Simulation summary

TiZrSr2O6 in I4/m, #87, sheared by +5.4% between the [100] and [001] axes by GGA-PBEsol → computed Eg (direct) 2.633 eV
gallium monoarsenide (GaAs) in Fm-3m, #225, at the lattice parameters of InAs by DFT-LDA → near-Fermi-level density of states (DOS, window half-width ≈ 0.2 eV) 0.668 states/eV per atom, mean carrier speed at the Fermi energy 8.739 10⁵ m/s
half-Heusler NiErSb in F-43m, #216, ε_biax = -2.25% in the (001) plane, all other strains zero by GGA-PBEsol (remark: doubtful) → near-Fermi-level density of states (DOS, window half-width ≈ 0.2 eV) 2.558 states/eV per atom, energy relative to the unstrained structure 15.79 meV/atom
Co2PdPtGe4 in Pm, #6 by GGA-PBE → density 9.803 g/cc, average nearest-neighbor distance 2.422 Å, lattice constant a 5.467 Å, lattice constant b 3.568 Å, unit cell dimension c 6.164 Å, interaxial angle β in the conventional cell 90.04 deg
Zn4CdS4Se in R3m, #160, +1.5% (0001) biaxial strain by PET-MAD-S 1.6 (machine-learned potential) → volume per atom 21.7 Å³ per atom
GaInY2O6 in P-6m2, #187, -1% [1-100] uniaxial strain by GGA-PBEsol → volume per atom 13.1 Å³ per atom
Hg2Zn4Se3Te3 in P3m1 by PET-MAD-S 1.6 (machine-learned potential) → volume per atom 27.8 Å³ per atom
BaGa2SnO6 in R32 by GGA-PBE (remark: doubtful: it includes the strain energy of another functional's geometry) → E_form -1.69 eV/atom
CdNi3O4 in C2/m, +1.5% shear strain between [100] and [001] by SevenNet-l3i5 (machine-learned potential) → energy relative to the unstrained structure 0.372 meV/atom, tangential stress 0.793 GPa
SnGe3SeTe3 in Cm, #8, +2% (001) biaxial strain by GGA-PBE → hole eff. mass (directional harmonic avg.) 0.264 m₀, energy relative to the unstrained structure 5.535 meV/atom, direction-averaged in-plane stress σip (positive for tension) 1.521 GPa
MoWSi4 in C2/m, #12, -4.5% (001) biaxial strain by GGA-PBEsol → maximum distance from Mo to its first-shell neighbors 2.586 Å, εzz (z normal to the (001) plane) 2.582 %
beta-gallium monoselenide by r²SCAN0 → computed electronic band gap 2.67 eV; vs experiment: band gap = 2.0 eV